K2Be(C2O4)2 (Pnma): theory against experiment

### Volume
| source | value | notes |
|---|---|---|
| DFT (r2SCAN) | 13.11 Å³/atom | calculated |
| lab | 13.14 Å³/atom | diffraction |